Computed values

Compound & Space group & System & Theory & Remark & Result & observed \\
\hline
CsKCoF5 & Cmcm & - & PBE+U & - & lattice parameter a 6.106 Å; length of lattice vector b 15.06 Å; lattice parameter c 6.924 Å & - \\
La2AuZn & P4/mmm & +2.4% (001) biaxial strain & PBE & - & lattice parameter a 3.885 Å; lattice parameter c 7.265 Å; ρ 8.178 g cm⁻³; average nearest-neighbor distance ⟨dNN⟩ 3.292 Å; d_min(Zn–first shell) 3.290 Å; largest Zn–ligand distance in the first coordination shell 3.290 Å & - \\
Pd5InAs & P4/mmm & - & PBEsol & - & lattice parameter a 3.990 Å; lattice parameter c 6.971 Å; ρ 10.80 g cm⁻³; average nearest-neighbor distance ⟨dNN⟩ 2.582 Å; d_min(Pd–first shell) 2.486 Å; largest Pd–ligand distance in the first coordination shell 2.827 Å & a = 3.986, c = 6.981 Å (powder XRD) \\
Hf2ZrMoN4 & P3m1 & at 5 GPa & PBEsol & - & lattice parameter a 3.019 Å; lattice parameter c 11.33 Å; ρ 11.15 g cm⁻³; average nearest-neighbor distance ⟨dNN⟩ 2.224 Å; d_min(Zr–first shell) 2.294 Å; largest Zr–ligand distance in the first coordination shell 2.310 Å & - \\
FeB-type hafnium monosilicide & - & - & PBE & - & lattice parameter a 6.898 Å; length of lattice vector b 3.792 Å; lattice parameter c 5.245 Å; ρ 10.00 g cm⁻³; average nearest-neighbor distance ⟨dNN⟩ 2.590 Å; d_min(Hf–first shell) 2.709 Å & a = 6.889, b = 3.772, c = 5.223 Å (diffraction, on the paper's own axes), density = 10.27 g/cm³ (FeB type) \\
Ni2GaPO6 & Cmcm & - & PBE+U & - & lattice parameter a 7.905 Å; length of lattice vector b 11.87 Å; lattice parameter c 5.303 Å & - \\
SnSSe & P-3m1 & -2.4% (0001) biaxial strain & PBE+D3(BJ) & - & lattice parameter a 3.665 Å; lattice parameter c 12.07 Å; ρ 5.433 g cm⁻³; average nearest-neighbor distance ⟨dNN⟩ 2.617 Å; d_min(Se–first shell) 2.680 Å; largest Se–ligand distance in the first coordination shell 2.680 Å & unstrained SnSSe (CdI2 type (C6), P-3m1): a = 3.716 Å \\
α-zinc phosphide & - & +0.8% (001) biaxial strain & PBE & - & lattice parameter a 8.190 Å; lattice parameter c 11.34 Å; ρ 4.507 g cm⁻³; average nearest-neighbor distance ⟨dNN⟩ 2.372 Å; d_min(Zn–first shell) 2.343 Å; largest Zn–ligand distance in the first coordination shell 2.632 Å & unstrained Zn3P2 (D5_9, P42/nmc): a = 8.089, c = 11.407 Å; unstrained Zn3P2 (P42/nmc): density = 4.55 g/cm³ (288 to 298 K) \\
SiO2 (silica) & P6_222 & - & PBEsol & - & lattice parameter a 5.083 Å; lattice parameter c 5.563 Å; ρ 2.405 g cm⁻³; average nearest-neighbor distance ⟨dNN⟩ 1.616 Å & a = 4.99, c = 5.45 Å (β-quartz, high-temperature form), density = 2.533 g/cm³ (β-quartz) \\
Re3Mn3In2C2 & P-4m2 & -4.5% (001) biaxial strain & PBEsol & not the ground state & lattice parameter a 3.850 Å; lattice parameter c 8.244 Å; ρ 13.28 g cm⁻³; average nearest-neighbor distance ⟨dNN⟩ 2.112 Å; d_min(Re–first shell) 1.929 Å; largest Re–ligand distance in the first coordination shell 2.135 Å & - \\
Mg3Si2GeN6 & P31m & - & r2SCAN & - & lattice parameter a 5.411 Å; lattice parameter c 5.281 Å; ρ 3.544 g cm⁻³; average nearest-neighbor distance ⟨dNN⟩ 1.797 Å & - \\
Sc2Ge2Te5 & P-3m1 & - & r²SCAN+rVV10 & - & lattice parameter a 4.171 Å; lattice parameter c 17.08 Å; ρ 5.633 g cm⁻³; average nearest-neighbor distance ⟨dNN⟩ 2.908 Å; d_min(Sc–first shell) 2.840 Å; largest Sc–ligand distance in the first coordination shell 3.077 Å & - \\
Ru2AsS & Pmm2 & pressure: 10 GPa & LDA & - & lattice parameter a 2.825 Å; length of lattice vector b 3.506 Å; lattice parameter c 5.625 Å; ρ 9.213 g cm⁻³; average nearest-neighbor distance ⟨dNN⟩ 2.350 Å; d_min(Ru–first shell) 2.278 Å & - \\
MgZn3O4 & Pmm2 & -1% (001) biaxial strain & PBEsol & - & lattice parameter a 3.203 Å; length of lattice vector b 6.387 Å; lattice parameter c 4.609 Å; ρ 5.009 g cm⁻³; average nearest-neighbor distance ⟨dNN⟩ 1.967 Å; d_min(O–first shell) 1.957 Å & - \\
RuCo2Si6 & P-3m1 & - & LDA & - & lattice parameter a 3.747 Å; lattice parameter c 9.584 Å; ρ 5.521 g cm⁻³; average nearest-neighbor distance ⟨dNN⟩ 2.271 Å & - \\
LaTiTaO6 & P312 & - & PBE & - & lattice parameter a 5.251 Å; lattice parameter c 5.195 Å; ρ 6.207 g cm⁻³; average nearest-neighbor distance ⟨dNN⟩ 2.035 Å & - \\
Ba2SnTiO6 & P4/mmm & - & PBE & - & lattice parameter a 4.119 Å; lattice parameter c 8.197 Å; ρ 6.414 g cm⁻³; average nearest-neighbor distance ⟨dNN⟩ 2.192 Å; d_min(Ti–first shell) 1.969 Å; largest Ti–ligand distance in the first coordination shell 2.060 Å & - \\
AgCuAu2Sn2 & Immm & +1.5% uniaxial deformation along [001] & PBE & - & lattice parameter a 4.005 Å; length of lattice vector b 4.270 Å; lattice parameter c 13.99 Å; ρ 11.15 g cm⁻³; average nearest-neighbor distance ⟨dNN⟩ 2.788 Å; d_min(Sn–first shell) 2.803 Å & - \\
TaNb5Mo6Al4 & C2 & +2.4% (001) biaxial strain & r2SCAN & - & lattice parameter a 7.317 Å; length of lattice vector b 7.334 Å; lattice parameter c 10.00 Å; ρ 8.223 g cm⁻³; average nearest-neighbor distance ⟨dNN⟩ 2.607 Å; d_min(Ta–first shell) 2.519 Å & - \\
GeSb2Se2Te2 & R-3m & pressure: 1 GPa & PBEsol & - & lattice parameter a 4.089 Å; lattice parameter c 37.15 Å; ρ 6.755 g cm⁻³; average nearest-neighbor distance ⟨dNN⟩ 2.864 Å; d_min(Te–first shell) 2.873 Å; largest Te–ligand distance in the first coordination shell 3.079 Å & - \\
C49 titanium disilicide & - & +1.5% uniaxial deformation along [010] & PBEsol & - & lattice parameter a 3.507 Å; length of lattice vector b 13.55 Å; lattice parameter c 3.550 Å; ρ 4.097 g cm⁻³; average nearest-neighbor distance ⟨dNN⟩ 2.485 Å; d_min(Si–first shell) 2.393 Å & TiSi2 (Cmcm): a = 3.55, b = 13.49, c = 3.55 Å (film, X-ray diffraction, on the paper's own axes); unstrained TiSi2 (C49, Cmcm): density = 3.9 g/cm³ \\
TiSn2S4Se2 & P-3m1 & - & PBE+D3(BJ) & - & lattice parameter a 3.638 Å; lattice parameter c 17.41 Å; ρ 4.758 g cm⁻³; average nearest-neighbor distance ⟨dNN⟩ 2.565 Å; d_min(Sn–first shell) 2.577 Å; largest Sn–ligand distance in the first coordination shell 2.675 Å & - \\
WMoSi4 & Cmmm & - & PBE & - & lattice parameter a 4.557 Å; length of lattice vector b 7.871 Å; lattice parameter c 4.560 Å; ρ 7.963 g cm⁻³; average nearest-neighbor distance ⟨dNN⟩ 2.608 Å & - \\
CuCdSn2O6 & R3 & at 10 GPa & PBEsol & - & lattice parameter a 5.348 Å; lattice parameter c 13.77 Å; ρ 7.439 g cm⁻³; average nearest-neighbor distance ⟨dNN⟩ 2.034 Å; average of the 6 shortest interatomic distances from the Cu site 2.068 Å & - \\
SnSi2O6 & C222 & - & LDA & - & lattice parameter a 5.172 Å; length of lattice vector b 9.440 Å; lattice parameter c 5.832 Å; ρ 3.159 g cm⁻³; average nearest-neighbor distance ⟨dNN⟩ 1.641 Å & - \\
TiSi2O6 & C222 & - & PBE & - & lattice parameter a 5.179 Å; length of lattice vector b 9.493 Å; lattice parameter c 5.855 Å; ρ 2.308 g cm⁻³; average nearest-neighbor distance ⟨dNN⟩ 1.650 Å & - \\
Al5InGa2Sb2As6 & Pm & - & PBEsol & - & lattice parameter a 5.828 Å; length of lattice vector b 4.140 Å; lattice parameter c 16.56 Å; ρ 4.499 g cm⁻³; average nearest-neighbor distance ⟨dNN⟩ 2.492 Å; lattice parameter β (conventional cell) 90.18 degrees & - \\
tetragonal perovskite barium titanate & - & pressure: 4 GPa & PBE & - & lattice parameter a 3.982 Å; lattice parameter c 4.079 Å; ρ 5.987 g cm⁻³; average nearest-neighbor distance ⟨dNN⟩ 2.097 Å & BaTiO3 (P4mm) at ambient pressure: density = 6.02 g/cm³ (300 K); BaTiO3 (tetragonal perovskite, P4mm) at ambient pressure: a = 3.995, c = 4.033 Å (powder, XRD Rietveld refinement) \\
AgInBr4 & P3m1 & - & PBE+D3(BJ) & - & lattice parameter a 4.045 Å; lattice parameter c 11.57 Å; ρ 5.492 g cm⁻³; average nearest-neighbor distance ⟨dNN⟩ 2.825 Å & - \\
Ge2ZrTiO6 & R3m & - & PBEsol & - & lattice parameter a 5.632 Å; lattice parameter c 14.26 Å; ρ 4.836 g cm⁻³; average nearest-neighbor distance ⟨dNN⟩ 1.945 Å; d_min(Zr–first shell) 1.982 Å; largest Zr–ligand distance in the first coordination shell 2.231 Å & - \\
HfNb2N3 & P2/m & pressure: 5 GPa & r2SCAN & - & lattice parameter a 5.451 Å; length of lattice vector b 3.121 Å; lattice parameter c 7.638 Å; ρ 10.38 g cm⁻³; average nearest-neighbor distance ⟨dNN⟩ 2.189 Å; d_min(Hf–first shell) 2.176 Å & - \\
HfSn3S7Se & Pm & +2% uniaxial deformation along [100] & PBE+D3(BJ) & - & lattice parameter a 6.511 Å; length of lattice vector b 3.639 Å; lattice parameter c 11.66 Å; ρ 5.035 g cm⁻³; average nearest-neighbor distance ⟨dNN⟩ 2.569 Å; d_min(S–first shell) 2.496 Å & - \\